First-principles data

In the lab, TiPd (Pm-3m) shows a volume of 16.08 Å³/atom (diffraction). SevenNet-0 (machine-learned potential) predicts that B2 TiPd [Pm-3m, No. 221] has a cell volume per atom of 16.1 Å^3/atom.
r2SCAN predicts that VNbCN [R3m, No. 160] has a cell volume per atom of 10.0 Å^3/atom.